First-principles data

Within PBEsol+SOC, YAlN2 [P3m1] (+3% biaxial strain in the (0001) plane) is found to have an electron effective mass m* of 0.23 m_0.
Within SevenNet-l3i5 (machine-learned potential), HfCl2 [Fm-3m] is found to have a formation enthalpy of -0.75 eV per atom.
Within PET-OMat-S (machine-learned potential), AlScIn2N4 [I-4m2] is found to have a formation enthalpy of -0.54 eV per atom.
Within HSE06@PBE, B3 AlAs (ε_[110] = -3%, uniaxial) is found to have a theoretical minimum direct energy gap of 2.663 eV. Measurements on unstrained AlAs (F-43m) find a smallest direct gap of 3.1 eV.
BaMg2Sb2 [P-3m1] (at 4.5 GPa) was studied in GGA-PBEsol, where its mh* (harmonic average over directions) equals 0.230 m_0.
Within SevenNet-l3i5 (machine-learned potential), CaZn2Sb2 [P-3m1] ((0001)-plane biaxial strain: -0.5%) is found to have a volume of 26.1 Å³/atom. Experimentally, unstrained CaZn2Sb2 (P-3m1) has a volume of 25.50 Å³/atom (diffraction).
Within PET-OMAD-S (machine-learned potential), clausthalite (PbSe) ((001)-plane biaxial strain: +1.5%) is found to have a strain energy per atom of 4.934 meV atom⁻¹ and an avg. in-plane stress (+ = tension) of 1.788 GPa.
Within PBE+D3(BJ), 2H-SnS2 [P-3m1] (+1% biaxial strain in the (0001) plane) is found to have a C33 of 28.76 GPa, a C44 of 12.09 GPa, a strain energy per atom of 1.911 meV atom⁻¹, an avg. in-plane stress (+ = tension) of 1.381 GPa and a ν (Hill average) of 0.228. Experimentally, unstrained SnS2 (2H (also labelled 1T), trigonal berndtite, P-3m1) has a C33 of 39 GPa (single crystal, 295 K, rho*v_L^2 from time-domain Brillouin scattering velocity).
InAlO3 [R3m] ((0001)-plane biaxial strain: -1.2%) was studied in GGA-PBE, where its strain energy per atom equals 3.860 meV atom⁻¹ and its avg. in-plane stress (+ = tension) equals -4.189 GPa.
zinc blende BP (at 8 gigapascals) was studied in GGA-PBE, where its theoretical band-gap energy equals 1.16 eV. In experiments on BP (F-43m) at ambient pressure, the band gap is 2.0 eV (300 K).
AlInSb2 [P-4m2] was studied in LAK, where its theoretical band-gap energy equals 0.77 eV.
rock salt ZrC ((001)-plane biaxial strain: +1.5%) was studied in PET-OMAD-S (machine-learned potential), where its volume equals 13.0 Å³/atom. Measurements on unstrained ZrC (Fm-3m) find a volume of 12.98 Å³/atom (298 K, diffraction).
B1 BaS ((001)-plane biaxial strain: +0.8%) was studied in PET-OMat-S+D3(BJ) (machine-learned potential), where its volume equals 33.0 Å³/atom. In experiments on unstrained BaS (Fm-3m), the volume is 32.58 Å³/atom (diffraction).
Au [Fm-3m] (at 2 GPa) was studied in GGA-PBEsol, where its cell length a equals 4.067 Å, its density equals 19.45 g/cm3, its nearest-neighbor distance averaged over all atoms equals 2.876 Å, its shortest center-to-vertex distance in the Au coordination polyhedron equals 2.876 Å, its longest Au bond length in the first coordination shell equals 2.876 Å and its relative volume change equals -1.108 %. As measured, Au (Fm-3m) at ambient pressure has a density of 19.3 g/cm³ (pure). As measured, Au (fcc, Fm-3m) at ambient pressure has a = 4.078 Å (298 K).
layered LiCoO2 [R-3m] ((0001)-plane biaxial strain: +0.75%) was studied in GGA-PBEsol, where its strain component in the direction normal to (0001) equals -0.495 %.
3C-SiC [F-43m] was studied in revPBE+D3(BJ), where its volume equals 10.2 Å³/atom. Experimentally, it has a volume of 10.35 Å³/atom (diffraction).
Within GGA-PBEsol, LiYS2 [R-3m] is found to have a density of 3.388 g/cm3, a nearest-neighbor distance averaged over all atoms of 2.692 Å, a cell length a of 3.862 Å, a c lattice constant of 18.21 Å and a mean bond length between the S site and its 6 nearest neighbours of 2.697 Å. Measurements on it find a = 3.898, c = 18.56 Å.
CdZnTe2 [R3m] was studied in GGA-PBE, where its volume equals 32.7 Å³/atom.
Within PW91, rock salt KF ((001)-plane biaxial strain: -1.5%) is found to have a strain energy per atom of 1.938 meV atom⁻¹ and an avg. in-plane stress (+ = tension) of -1.152 GPa.
Ca2ZnN2 [I4/mmm] (at 8 gigapascals) was studied in GGA-PBEsol, where its cell length a equals 3.439 Å, its c lattice constant equals 12.21 Å, its density equals 3.991 g/cm3, its nearest-neighbor distance averaged over all atoms equals 2.011 Å, its shortest center-to-vertex distance in the Ca coordination polyhedron equals 2.331 Å and its longest Ca bond length in the first coordination shell equals 2.438 Å. Experiment gives Ca2ZnN2 (I4/mmm) at ambient pressure a = 3.583, c = 12.658 Å.
ScAu [R-3m] was studied in PET-OMAD-S (machine-learned potential), where its volume equals 18.9 Å³/atom. When ScAu (Pm-3m) is measured, the volume is 19.14 Å³/atom (diffraction).
Within DFT-LDA, Zr2TiN [P63/mmc] (remark: doubtful: it includes the strain energy of another functional's geometry) is found to have a formation enthalpy of -0.99 eV per atom.
Zn2STe [P-4m2] ((001)-plane biaxial strain: +1.2%) was studied in DFT-LDA, where its mh* (harmonic average over directions) equals 0.225 m_0, its strain energy per atom equals 1.723 meV atom⁻¹ and its avg. in-plane stress (+ = tension) equals 0.997 GPa.
Within GGA-PBEsol, Ba2AsCl [R-3m] (at the lattice parameters of Ba2PCl) is found to have a nearest-neighbor distance averaged over all atoms of 3.203 Å and a mean bond length between the As site and its 6 nearest neighbours of 3.167 Å.
ScAlN2 [R-3m] (+1.6% biaxial strain in the (0001) plane) was studied in GGA-PBEsol, where its lowest optical phonon frequency at Γ (imaginary shown as negative) equals 209.5 cm⁻¹, its mean phonon thermal conductivity κph at a temperature of 300 K equals 19.94 W m⁻¹ K⁻¹, its lattice thermal conductivity perpendicular to the c axis at 300 K equals 19.46 W m⁻¹ K⁻¹, its κph ∥ c at 300 K equals 20.89 W m⁻¹ K⁻¹ and its direction-averaged lattice contribution to the thermal conductivity at 300 K with every element isotopically pure equals 19.94 W m⁻¹ K⁻¹.
TiW2 [I4/mmm] was studied in EAM (force field), where its G_Hill equals 113.6 GPa, its aggregate Young's modulus Y (VRH) equals 290.8 GPa, its C11 equals 361.6 GPa, its C12 equals 159.6 GPa, its C13 equals 161.8 GPa and its C33 equals 304.6 GPa.
Within GGA-PBEsol, B2 LuAu [Pm-3m] is found to have a C44 of 47.74 GPa, an orientationally averaged unscreened plasma frequency of 5.902 eV, an orientationally averaged ρλ figure of merit of 11.39 10⁻¹⁶ Ω m², a ν (Hill average) of 0.327, a longitudinal sound velocity vl (polycrystalline) of 3.333 km s⁻¹ and a transverse acoustic velocity vT in polycrystalline form of 1.690 km s⁻¹.
Within GGA-PBEsol, ScInN2 [P4/mmm] (+3.6% [001]/[110] shear strain) is found to have a longitudinal sound velocity vl (polycrystalline) of 7.363 km s⁻¹, a transverse acoustic velocity vT in polycrystalline form of 4.289 km s⁻¹ and a ΘD (elastic) of 621.0 K.
Within r2SCAN+D3(BJ), Zr3CN2 [P-3m1] is found to have a density of electronic states g(E) within roughly 0.2 eV on either side of the Fermi level of 0.285 states/eV per atom.
Within GGA-PBEsol, LaIrSi3 [I4mm] (+2% biaxial strain in the (001) plane) is found to have a strain component in the direction normal to (001) of -1.542 %.
cubic Li3Sb was studied in MACE-MPA-0 (machine-learned potential), where its volume equals 17.6 Å³/atom. Experiment gives it a volume of 17.75 Å³/atom (diffraction).
Within RPBE, HfZrCAs [P3m1] is found to have a density of electronic states g(E) within roughly 0.2 eV on either side of the Fermi level of 0.680 states/eV per atom and a Fermi-surface average of vF of 2.967 10⁵ m/s.